orthorhombic MgSiN2 in Pna2_1 was studied in HSE06 hybrid DFT, where its volume equals 10.6 Å³/atom.

ZrRuF8 in P2/m was studied in r2SCAN+rVV10, where its volume equals 13.1 Å³/atom.

Within HSE06 hybrid DFT, AgCuO2 in C2/m is found to have a volume of 13.2 Å³/atom. Experimentally, AgCuO2 (R-3m) has a volume of 12.39 Å³/atom (diffraction).

Within r2SCAN meta-GGA, YNi2 in P63/mmc is found to have a volume of 15.2 Å³/atom. When YNi2 (Fd-3m) is measured, the volume is 15.43 Å³/atom (diffraction).

Within r2SCAN meta-GGA, Nb4V12BeB9 in P4/mcc is found to have a volume of 11.0 Å³/atom.

LaGaMoO6 in Pna2_1 was studied in r2SCAN meta-GGA, where its volume equals 12.2 Å³/atom.

Within r2SCAN+rVV10, Bi2ZnFeTe5 in Pm is found to have a volume of 31.6 Å³/atom.

Within HSE06 hybrid DFT, Ba2Co3O6(O2) in I-42m is found to have a volume of 17.7 Å³/atom.

Cu3SF in Pnma was studied in r2SCAN+rVV10, where its volume equals 12.9 Å³/atom.

Zr3C in P3m1 was studied in r2SCAN meta-GGA, where its volume equals 19.0 Å³/atom.

AgCo2O4 in R-3m was studied in r2SCAN+U, where its volume equals 10.6 Å³/atom.

NaLa2Nb6W3Te3O36 in P-3m1 was studied in DFT (PBEsol), where its volume equals 13.7 Å³/atom.

ScZn2Ga in Cmcm was studied in r2SCAN meta-GGA, where its volume equals 16.6 Å³/atom.

Mn4NiPt3 in I4/mmm was studied in r2SCAN meta-GGA, where its volume equals 14.1 Å³/atom.

Within r2SCAN meta-GGA, Tl4O(CO3) in P-1 is found to have a volume of 20.6 Å³/atom.

Ti6CrFe5N2 in Imma was studied in r2SCAN meta-GGA, where its volume equals 12.3 Å³/atom.

Within r2SCAN meta-GGA, YReFe2B2 in R-3m is found to have a volume of 12.4 Å³/atom.

V2NiCu in P42/mmc was studied in r2SCAN meta-GGA, where its volume equals 12.0 Å³/atom.

Within r2SCAN meta-GGA, Ba3RhAs3 in Cmcm is found to have a volume of 30.4 Å³/atom.

KSrGeNbO6 in P6_3/mmc was studied in r2SCAN meta-GGA, where its volume equals 12.3 Å³/atom.

In3C in Pm-3m was studied in r2SCAN meta-GGA, where its volume equals 27.0 Å³/atom.

ZrTiVO6 in Pmn2_1 was studied in r2SCAN+U, where its volume equals 10.5 Å³/atom.

ZnO in Cmmm was studied in r2SCAN meta-GGA, where its volume equals 10.6 Å³/atom. Experiment gives ZnO (P63mc) a volume of 11.90 Å³/atom (298 K, diffraction).

BaGeO2 in P-1 was studied in r2SCAN meta-GGA, where its volume equals 18.5 Å³/atom.

Within DFT (PBEsol), Cr2Ru3Al in P-3m1 is found to have a volume of 12.8 Å³/atom.

Within r2SCAN meta-GGA, Ti7Ge in Pnma is found to have a volume of 16.9 Å³/atom.

AgAuCF6 in P-1 was studied in r2SCAN+rVV10, where its volume equals 13.5 Å³/atom.

Y2ZnRuO6 in P2_1/c was studied in HSE06 hybrid DFT, where its volume equals 11.4 Å³/atom.

Within r2SCAN meta-GGA, Sr3V2MoGe3 in P2_1/c is found to have a volume of 24.1 Å³/atom.

ScPd4Ga3 in R3 was studied in r2SCAN meta-GGA, where its volume equals 15.4 Å³/atom.

Within r2SCAN meta-GGA, LuFeSi in Pnma is found to have a volume of 16.7 Å³/atom.

Within r2SCAN+rVV10, MnFeSe2I in P-1 is found to have a volume of 24.6 Å³/atom.